First-principles data

crystal  symmetry  case  measured  theory  remark  result
Pb5SnS4Se2  P-3m1  +1.2% biaxial strain in the (11-20) plane  -  DFT-r2SCAN  -  calculated minimum direct band gap 0.495 eV
CsRbSbF5  Amm2, No. 38  -0.8% biaxial strain in the (100) plane  -  DFT-HSE06  -  calculated minimum direct band gap 6.200 eV
ordered In0.4Al0.6P  I-4m2, No. 119  on the lattice of In2Al3As5  -  DFT-PBEsol  -  calculated minimum direct band gap 1.192 eV
Na3In2GaO6  P-31m, No. 162  +1% uniaxial strain along [0001]  -  DFT-r2SCAN  -  calculated minimum direct band gap 2.869 eV
ferroelectric LiNbO3  R3c  -  smallest direct gap 4.3 eV (single crystal, 298 K, direct transition)  GW (G0W0@PBEsol)  -  calculated minimum direct band gap 5.312 eV
AgInTe2  I-42m, No. 121  -  AgInTe2 (I-42d): smallest direct gap 1.12 eV (300 K, absorption)  GW (G0W0@r2SCAN)  -  calculated minimum direct band gap 1.895 eV
MgSiSe3  R-3, No. 148  -  -  PBEsol+SOC  -  calculated minimum direct band gap 0.868 eV
Cu3VS3Te  R3m  -  -  DFT-HSE06  -  calculated minimum direct band gap 2.126 eV
Rb4CdP2  R-3m, No. 166  -  -  r2SCAN+SOC  -  calculated minimum direct band gap 1.097 eV
TiPtSi  F-43m  +3% biaxial strain in the (110) plane  -  DFT-PBEsol  -  calculated minimum direct band gap 1.273 eV
Rb2AuH5  I4mm  on the lattice of Cs2AuH5  -  MGGAC  -  calculated minimum direct band gap 2.299 eV
moganite (SiO2)  C2/c, No. 15  -  SiO2 (P42/mnm): optical gap 8.75 eV (single crystal, 290 K, optical absorption threshold)  HSE12s  -  calculated minimum direct band gap 8.311 eV
FrRb3I4  Cmmm, No. 65  on the lattice of FrK3I4  -  DFT-HSE06  -  calculated minimum direct band gap 4.869 eV
AuPbAs  R3m  -  -  evGW0@r2SCAN  -  calculated minimum direct band gap 0.788 eV
Mg2CdHgSe4  I-4  -  -  HISS+SOC  -  calculated minimum direct band gap 2.349 eV
SrPb5S6  C2/m  at 1.5 GPa  -  M08-SO  -  calculated minimum direct band gap 3.269 eV
Sc2InN3  Immm  -  -  AM05  -  calculated minimum direct band gap 1.613 eV
Sr3TaN3  Cmcm, No. 63  -  -  HSE12s  -  calculated minimum direct band gap 1.669 eV
AlSb  F-43m  +2.4% biaxial strain in the (110) plane  unstrained AlSb (F-43m): smallest direct gap 2.22 eV (300 K, optical)  DFT-PBEsol  -  calculated minimum direct band gap 0.968 eV
LaInTe2  R3m, No. 160  -2% uniaxial strain along [11-20]  -  DFT-HSE06  -  calculated minimum direct band gap 1.902 eV
MgCd2Se3  P3m1, No. 156  -  -  revM11  -  calculated minimum direct band gap 6.254 eV
CaCN2  P63/mmc  -  -  DD-RSH-CAM  -  calculated minimum direct band gap 6.101 eV
ScGaAlN3  I4mm  -1.6% uniaxial strain along [001]  -  DFT-HSE06  -  calculated minimum direct band gap 1.972 eV
Ga3P2As  Pmn2_1, No. 31  on the lattice of Al3P2As  -  DFT (LDA)  -  calculated minimum direct band gap 1.177 eV
Ga2S2Te  I4_1md, No. 109  +3% uniaxial strain along [100]  -  DFT-HSE06  -  calculated minimum direct band gap 2.973 eV
ZnSiN2  R-3m, No. 166  +0.5% uniaxial strain along [11-20]  -  DFT-HSE06  -  calculated minimum direct band gap 4.274 eV
lonsdaleite Si  -  +1% biaxial strain in the (11-20) plane  unstrained Si (Fd-3m): smallest direct gap 3.37 eV (298 K)  QSGW  -  calculated minimum direct band gap 1.790 eV
Na2LiPO4  I-42m, No. 121  -  -  r2SCAN0+SOC  -  calculated minimum direct band gap 7.431 eV
ordered Cs0.5Rb0.5S  Imm2, No. 44  -  -  M05-2X  -  calculated minimum direct band gap 5.090 eV
SiSe2  C222_1, No. 20  -  -  GW (G0W0@PBEsol)  -  calculated minimum direct band gap 3.068 eV
1T-TiS2  -  +2.25% shear strain between [11-20] and [1-100]  -  HSE06+D3(BJ)  doubtful  calculated minimum direct band gap 0.908 eV
Sr3Ti2ZrO9  P-3m1, No. 164  -  -  CAM-B3LYP  -  calculated minimum direct band gap 7.095 eV; Voigt–Reuss–Hill shear modulus 113.2 GPa; VRH Young's modulus 282.4 GPa; C11 337.5 GPa; C12 112.5 GPa; C13 114.4 GPa